## Ca5Al2As6 in Pbam, no. 55
HSE06 results
calculated direct band gap: 0.95 eV
calculated band-gap energy (incl. SOC): 0.94 eV

## CdInICl2 in P21/m, no. 11
HSE06 results
calculated direct band gap: 3.09 eV
calculated band-gap energy (incl. SOC): 2.78 eV
calculated minimum vertical band gap in the presence of SOC: 3.03 eV

## NaTi2Cl6 in C2/m
HSE06 results
calculated direct band gap: 1.02 eV

## C16H14CoN2O5 in P-1, no. 2
r²SCAN+rVV10 results
calculated direct band gap: 1.60 eV

## β-CeS2
HSE06 results
calculated direct band gap: 1.70 eV

## Rb3LiCu2Cl8 in C2/m
HSE06 results
calculated direct band gap: 2.21 eV

## Na2ReN3 in Cmc21, no. 36
HSE06 results
calculated direct band gap: 2.84 eV
calculated band-gap energy (incl. SOC): 2.56 eV
calculated minimum vertical band gap in the presence of SOC: 2.72 eV

## Cs2RbMnF6 in I4/m, no. 87
r²SCAN+U results
calculated direct band gap: 1.75 eV

## CaPbSn2Cl8 in P-1, no. 2
HSE06 results
calculated direct band gap: 4.18 eV
calculated band-gap energy (incl. SOC): 3.58 eV
calculated minimum vertical band gap in the presence of SOC: 3.58 eV

## TlBaUSe4 in I4mm, no. 107
HSE06 results
calculated direct band gap: 1.62 eV

## Ni(ClO4)2 in R-3, no. 148
HSE06 results
calculated direct band gap: 5.66 eV

## KCaBr2Cl in Cmcm, no. 63
HSE06 results
calculated direct band gap: 6.00 eV
calculated band-gap energy (incl. SOC): 5.88 eV

## SrEu2V2O8 in R-3m, no. 166
r2SCAN results
calculated direct band gap: 0.39 eV

## Cs3FeBr5 in I4/mcm, no. 140
r²SCAN+U+rVV10 results
calculated direct band gap: 2.83 eV

## MnPtTiO6 in P-31c
HSE06 results
calculated direct band gap: 2.32 eV
calculated band-gap energy (incl. SOC): 2.01 eV

## Rb2Np2SnSe6 in C2/m, no. 12
HSE06 results
calculated direct band gap: 1.40 eV

## Gd2SiO4Te in Pbcm
HSE06 results
calculated direct band gap: 2.82 eV
calculated band-gap energy (incl. SOC): 2.58 eV

## Ba6Ti5OS15 in C2221, no. 20
HSE06 results
calculated direct band gap: 1.50 eV
calculated band-gap energy (incl. SOC): 1.50 eV

## Rb2NbOCl5 in I4mm, no. 107
r²SCAN+rVV10 results
calculated direct band gap: 2.30 eV

## Ca2HfMoO6 in P21/c
HSE06 results
calculated direct band gap: 1.80 eV

## Cd4BeTe5 in I-4, no. 82
GW (G0W0 from r²SCAN) results
calculated direct band gap: 2.23 eV
quasiparticle weight at the valence band maximum: 0.78
quasiparticle weight at the conduction band minimum: 0.80
calculated band-gap energy (incl. SOC): 1.96 eV
calculated minimum vertical band gap in the presence of SOC: 1.96 eV

## C26H39Cl2DyN2O4 in C2
HSE06 results
remark: 4f levels left out
calculated direct band gap: 4.02 eV

## Cs2Sr2BiSb in P4mm
HSE06 results
calculated direct band gap: 1.72 eV
calculated band-gap energy (incl. SOC): 1.31 eV
calculated minimum vertical band gap in the presence of SOC: 1.31 eV

## TmMoO4Cl in C2/m, no. 12
HSE06 results
remark: 4f levels left out
calculated direct band gap: 4.10 eV

## C6H16Cl2CuN8O2S2 in P21/c, no. 14
HSE06 results
calculated direct band gap: 2.68 eV

## CoNb2O6 in C2/m, no. 12
HSE06 results
calculated direct band gap: 4.17 eV

## Cs2PbHg2Te4 in C2/m, no. 12
HSE06 results
calculated direct band gap: 1.40 eV
calculated band-gap energy (incl. SOC): 0.97 eV
calculated minimum vertical band gap in the presence of SOC: 1.01 eV

## ZrSn(PO4)2 in C2/m, no. 12
HSE06 results
calculated direct band gap: 5.10 eV
calculated band-gap energy (incl. SOC): 4.92 eV
calculated minimum vertical band gap in the presence of SOC: 5.02 eV

## Na2CdSiS4 in I-4
HSE06 results
calculated direct band gap: 4.07 eV
calculated band-gap energy (incl. SOC): 3.79 eV

## scheelite-type YVO4
HSE06 results
calculated direct band gap: 4.40 eV
calculated band-gap energy (incl. SOC): 4.39 eV
observed: YVO4 (I41/amd): optical gap 4.0 eV (absorption edge, approximate); YVO4 (zircon, I41/amd): band gap 3.8 eV (single crystal, optical absorption and reflectance)

## C3H9AlCl3P in P21/m, no. 11
HSE06 results
calculated direct band gap: 7.16 eV
calculated band-gap energy (incl. SOC): 6.78 eV

## Fr2NaAlH6 in Fm-3m
HSE06 results
calculated direct band gap: 3.23 eV
calculated band-gap energy (incl. SOC): 2.87 eV
calculated minimum vertical band gap in the presence of SOC: 3.23 eV